compound & space group & system & theory & remark & result & lab value \\
\hline
Ir$_{2}$Pt & I4/mmm & - & HSEsol+SOC & - & electronic DOS in a window of about ±0.2 eV centered on the Fermi energy 0.916 states/eV per atom; average v$_{F}$ 5.361 10⁵ m/s & - \\
Ta2Sn2S7Se & P3m1 & neutral Ta-on-Sn antisite (site 2 of 2), 48-atom cell & HSE06+D3(BJ) & - & electronic DOS in a window of about ±0.4 eV centered on the Fermi energy 0.293 states/eV per atom & - \\
Ba$_{2}$PdAu$_{6}$Si & R-3m & (10-10) facet, film thickness 7.6 Å & SevenNet-l3i5 (machine-learned potential) & - & surface energy γ 0.5 J/m² & - \\
ordered Zr$_{0.75}$Ti$_{0.25}$Rh & P4/mmm & (110) facet, film thickness 11.0 Å & r2SCAN+SOC & doubtful: it includes the strain energy of another functional's geometry & surface energy γ 1.6 J/m² & - \\
TiNbO4 & Pmma & neutral O vacancy (next to 3 Ti), 24-atom cell & HSE & - & electronic DOS in a window of about ±0.4 eV centered on the Fermi energy 0.132 states/eV per atom; spin polarization ratio near the Fermi energy 96.64 %; total magnetization of the cell 4 μB; maximum local spin moment 0.560 μB & - \\
SnGeSi$_{2}$O$_{8}$ & P1 & - & r²SCAN & - & ρ 3.328 g/cc; nearest-neighbor distance averaged over all atoms 1.650 Å; a 4.946 Å; lattice constant b 5.228 Å; c-axis lattice parameter 8.563 Å; average distance between Ge and its 4 nearest neighbours 1.735 Å & - \\
Cu$_{2}$Pd$_{8}$Pt & C2/m & - & r²SCAN & - & electronic DOS in a window of about ±0.4 eV centered on the Fermi energy 1.311 states/eV per atom & - \\
epsilon-InSe & P-6m2 & Zn incorporated on the Se sublattice (site 1 of 2), substitution level 1/16 & r2SCAN+D3(BJ) & - & calculated largest spacing between adjacent energy levels near the Fermi level 0.325 eV; calculated electronic gap between occupied and empty levels 0.000 eV & undoped InSe (P-6m2): band gap 1.31 eV (4 K, near-band-edge photoluminescence peak) \\
H2Ti6O13 & C2/m & neutral Ti vacancy (site 2 of 3), 42-atom cell, from the pure elements & r2SCAN+D3(BJ) & doubtful: it includes the strain energy of another functional's geometry & ΔE$_{f}$ 15.8 eV & - \\
Ta2Mn & I4/mmm & neutral Mn vacancy, 27-atom cell & GGA-PBEsol & - & electronic DOS in a window of about ±0.4 eV centered on the Fermi energy 0.523 states/eV per atom & - \\
BeCuGaSe$_{3}$ & Cm & (010) facet, film thickness 5.7 Å & HSE & - & conduction band minimum below the vacuum level 4.0 eV & - \\
Ta$_{5}$Pt & Cmmm & (010) facet, film thickness 6.7 Å & MACE-MPA-0 (machine-learned potential) & - & surface energy γ 2.8 J/m² & - \\
Ca2Pd3Au & R-3m & - & r²SCAN & - & electronic DOS in a window of about ±0.4 eV centered on the Fermi energy 0.402 states/eV per atom & - \\
Pt$_{3}$Ni$_{5}$ & Cmmm & Co incorporated on the Pt sublattice (next to 8 Ni and 4 Pt), substitution level 1/12 & GGA-PBEsol & - & energy of substitution 0.0 eV & - \\
Ba$_{2}$V$_{5}$O$_{9}$ & P4/mmm & P incorporated on the O sublattice (site 4 of 4), substitution level 1/18 & r2SCAN+rVV10 & - & energy of substitution 7.1 eV & - \\
ZrTeS$_{4}$ & P2/m & isolated sheet, layer count 2 & r2SCAN+rVV10 & - & conduction band minimum below the vacuum level 4.8 eV & - \\
CaPt$_{4}$Ge$_{2}$ & P4$_{2}$/mnm & - & r²SCAN & - & E$_{f}$ -0.7 eV per atom & - \\
Sc6TeSSe & Cm & - & r²SCAN & - & E$_{f}$ -1.1 eV per atom & - \\
Nb$_{3}$Mo$_{9}$Al$_{4}$ & P-4m2 & - & HSE & - & electronic DOS in a window of about ±0.4 eV centered on the Fermi energy 0.309 states/eV per atom & - \\
WPt$_{3}$Cu$_{2}$ & P4/mmm & (101) facet, film thickness 10.7 Å & rMS-RPBEl & doubtful: it includes the strain energy of another functional's geometry & surface energy γ 2.2 J/m² & - \\
Fe$_{3}$Ge & Fm-3m & In incorporated on the Fe sublattice (next to 4 Fe and 4 Ge), 4.17% In-doped & GGA-PBEsol & - & a 5.703 Å; average distance from the dopant site to its 8 nearest neighbors 2.615 Å; relative change in volume per atom 3.852 % & - \\
Ca3Hf2TaN6 & C2/m & (100) surface, 6.9 Å film & r²SCAN & - & electronic DOS in a window of about ±0.2 eV centered on the Fermi energy 0.216 states/eV per atom & - \\
PdSeO$_{3}$ & - & neutral vacant Se site in a sheet, 40-atom supercell & GGA-PBEsol & - & total magnetization of the cell 2 μB; maximum local spin moment 0.415 μB & - \\
Ag$_{3}$In & C2/m & Ga incorporated on the In sublattice, substitution level 1/8 & HSE & - & energy of substitution 0.3 eV & - \\